PET-MAD-S 1.6 (machine-learned potential) run on YAl2InN4 (I-4m2, No. 119) finished: frequency of the lowest Γ-point optical mode (negative values denote imaginary frequencies) = -300.3 cm^-1
DFT (PBEsol) run on thorium titanate (ThTi2O6) (C2/c, No. 15), +0.5% uniaxial strain parallel to [010] finished: frequency of the lowest Γ-point optical mode (negative values denote imaginary frequencies) = 80.09 cm^-1, average ε_∞ = 5.772, isotropically averaged refractive index n(λ → ∞) = 2.403
DFT (PBE) run on strontium titanium oxide (SrTiO3) (Amm2, No. 38), -1% biaxial strain parallel to (010) finished: frequency of the lowest Γ-point optical mode (negative values denote imaginary frequencies) = 92.88 cm^-1, average ε_∞ = 5.989, isotropically averaged refractive index n(λ → ∞) = 2.447; vs experiment: unstrained SrTiO3 (Pm-3m): electronic permittivity = 5.8 (powder, infrared reflectivity fit); unstrained SrTiO3 (cubic, Pm-3m): refractive index = 2.41 (298 K)
DFT (PBEsol) run on Lu4PN3 (Pm-3m, No. 221) (remark: doubtful) finished: frequency of the lowest Γ-point optical mode (negative values denote imaginary frequencies) = -35.26 cm^-1
EAM (force field) run on NiCu2Al (R-3m) finished: frequency of the lowest Γ-point optical mode (negative values denote imaginary frequencies) = 67.76 cm^-1
DFT (PBEsol) run on CdMg4O5 (I-4m2, No. 119), -2.4% biaxial strain parallel to (001) finished: frequency of the lowest Γ-point optical mode (negative values denote imaginary frequencies) = 71.10 cm^-1, average ε_∞ = 3.557, isotropically averaged refractive index n(λ → ∞) = 1.886
PET-OMAD-S (machine-learned potential) run on CuMgS2 (C2/m, No. 12) finished: frequency of the lowest Γ-point optical mode (negative values denote imaginary frequencies) = 107.8 cm^-1
SevenNet-0 (machine-learned potential) run on Ge3Bi2Se3Te3 (C2/m, No. 12) finished: frequency of the lowest Γ-point optical mode (negative values denote imaginary frequencies) = -123.7 cm^-1
DFT (PBE) run on BaPbTi2O6 (Pmm2, No. 25) finished: frequency of the lowest Γ-point optical mode (negative values denote imaginary frequencies) = 68.66 cm^-1
WC run on CdHgSe2 (P-4m2, No. 115) finished: frequency of the lowest Γ-point optical mode (negative values denote imaginary frequencies) = 25.72 cm^-1
PET-OMat-S (machine-learned potential) run on BiPbGeTaO6 (F-43m, No. 216) finished: frequency of the lowest Γ-point optical mode (negative values denote imaginary frequencies) = -236.5 cm^-1
MACE-MPA-0 (machine-learned potential) run on lanthanum gallate (LaGaO3) (Pm-3m, No. 221), under 2 GPa finished: frequency of the lowest Γ-point optical mode (negative values denote imaginary frequencies) = 54.81 cm^-1
DFT (PBEsol) run on GeTiO3 (P4mm, No. 99) finished: frequency of the lowest Γ-point optical mode (negative values denote imaginary frequencies) = -107.7 cm^-1
MACE-MPA-0 (machine-learned potential) run on Ta3PdSi4 (Pm, No. 6) (remark: doubtful: it relaxed to a cell whose proportions differ from the given one's by over 8%) finished: frequency of the lowest Γ-point optical mode (negative values denote imaginary frequencies) = 60.42 cm^-1
DFT (PBE) run on rutile stannic oxide finished: frequency of the lowest Γ-point optical mode (negative values denote imaginary frequencies) = 77.83 cm^-1
PET-OMAD-S (machine-learned potential) run on TiSnSSe3, 2D form, +2% uniaxial strain along the shortest lattice vector finished: frequency of the lowest Γ-point optical mode (negative values denote imaginary frequencies) = 52.19 cm^-1
DFT (PBEsol) run on NaYbTe2 (R-3m) finished: frequency of the lowest Γ-point optical mode (negative values denote imaginary frequencies) = 94.76 cm^-1, average ε_∞ = 7.748, isotropically averaged refractive index n(λ → ∞) = 2.784, n_e − n_o = -0.463
PET-OMat-S (machine-learned potential) run on ThFe2H2 (P6/mmm, No. 191) finished: frequency of the lowest Γ-point optical mode (negative values denote imaginary frequencies) = 110.8 cm^-1
DFT (PBE) run on Zn4TeSe3 (P-43m, No. 215) finished: frequency of the lowest Γ-point optical mode (negative values denote imaginary frequencies) = 67.94 cm^-1, n_e − n_o = 0.000
DFT-LDA run on boron nitride (BN), 2D form finished: frequency of the lowest Γ-point optical mode (negative values denote imaginary frequencies) = 819.6 cm^-1
DFT (PBEsol) run on Na3As-type sodium antimonide, +1.6% biaxial strain in (0001), no Poisson relaxation finished: frequency of the lowest Γ-point optical mode (negative values denote imaginary frequencies) = 42.16 cm^-1
rigid-ion Morse (force field) run on CoMgAl4O8 (F-43m) finished: frequency of the lowest Γ-point optical mode (negative values denote imaginary frequencies) = 211.7 cm^-1
r2SCAN meta-GGA run on Cu2AuAl (Fm-3m, No. 225), under 7.5 GPa finished: frequency of the lowest Γ-point optical mode (negative values denote imaginary frequencies) = 171.7 cm^-1
DFT (PBE) run on PtCu (P4/mmm, No. 123), under 3 GPa finished: frequency of the lowest Γ-point optical mode (negative values denote imaginary frequencies) = 147.0 cm^-1
DFT (PBEsol) run on epsilon-FeSi (P213), +0.8% biaxial strain in the (001) plane finished: frequency of the lowest Γ-point optical mode (negative values denote imaginary frequencies) = 207.7 cm^-1
PET-MAD-S 1.6 (machine-learned potential) run on Zr2CN (P4/mmm), +2.25% uniaxial strain along [100] finished: frequency of the lowest Γ-point optical mode (negative values denote imaginary frequencies) = 186.8 cm^-1
SevenNet-l3i5 (machine-learned potential) run on Co2PtNiP2 (P-62m, No. 189) finished: frequency of the lowest Γ-point optical mode (negative values denote imaginary frequencies) = -134.1 cm^-1
DFT (PBEsol) run on AgAuO (Cmme, No. 67) finished: frequency of the lowest Γ-point optical mode (negative values denote imaginary frequencies) = 20.64 cm^-1
PBE+D3(BJ) run on Ga2TeSe (P-6m2, No. 187), under 1 GPa finished: frequency of the lowest Γ-point optical mode (negative values denote imaginary frequencies) = 22.65 cm^-1
PET-OMat-S (machine-learned potential) run on HfMo2VO8 (P-4m2, No. 115) (remark: doubtful: it relaxed to a cell whose proportions differ from the given one's by over 8%) finished: frequency of the lowest Γ-point optical mode (negative values denote imaginary frequencies) = 56.20 cm^-1
r2SCAN meta-GGA run on GePN3 (Amm2, No. 38) finished: frequency of the lowest Γ-point optical mode (negative values denote imaginary frequencies) = -51.11 cm^-1, average ε_∞ = 4.463, isotropically averaged refractive index n(λ → ∞) = 2.113
PW91 run on Sr2CP2Cl2 (C2/m, No. 12), -3% biaxial strain parallel to (001) finished: frequency of the lowest Γ-point optical mode (negative values denote imaginary frequencies) = 49.79 cm^-1